DFT results

[rev-vdW-DF2] MgLi2Cs3PSeS (space group P4/nmm): average volume per atom = 27.4 Å^3/atom
[r2SCAN] Tb2MnSe4 (space group Pnma) (remark: 4f moments left out): largest atomic magnetic moment = 4.24 Bohr magnetons, magnetisation μ0M = 0.00 T, E(lowest non-FM order) − E(FM) = -8 meV per magnetic atom
[r2SCAN] Al5Ir5Os5Ti2ZrHf2(301) slab (space group C2) (remark: may be polar): surface energy = 2.86 J/m²
[r2SCAN] Ba4Mo3S7 (space group Fm-3m): bulk modulus B = 50 GPa
[r2SCAN] HfGeSi (space group Cmcm), (041) surface: workfunction = 4.62 eV
[r2SCAN] gallium chloride (space group P2_1/c): vertical energy gap from the conduction band edge to the next band up = 0.55 eV, minimum splitting between the top two valence bands near the VBM = 0.00 eV, minimum eigenvalue of the hole effective-mass tensor = 2.84 m0, maximum eigenvalue of the hole effective-mass tensor = 19.33 m0, splitting between the spin-up and spin-down valence band maxima = 0.00 eV, vertical energy spacing from the valence band edge to the next band below = 0.10 eV
[r2SCAN+rVV10] Al2Fe3Si3 (space group P-1): average volume per atom = 11.9 Å^3/atom [measured: volume 12.54 Å³/atom (293 K, diffraction)]
[r2SCAN0] AuCa7Sr8O16 (space group P-1): magnetic moment per atom = 0.00 μB per atom
[r2SCAN] Pb3Zr6N4 (space group P63/mmc): density ρ = 8.98 g/cm3, energy above the convex hull of competing phases = 73 meV atom⁻¹, cohesive energy Ec = 5.99 eV per atom, total DOS at the Fermi energy = 0.54 per eV per atom
[r2SCAN] CrAlO3(0001) slab (space group R32): surface energy = 1.78 J/m²
[r2SCAN] V7ScO19 (space group P6_3mc): average volume per atom = 18.7 Å^3/atom
[r2SCAN] Al8Tc9Ge10 (space group Cm): magnetic moment per atom = 0.00 μB per atom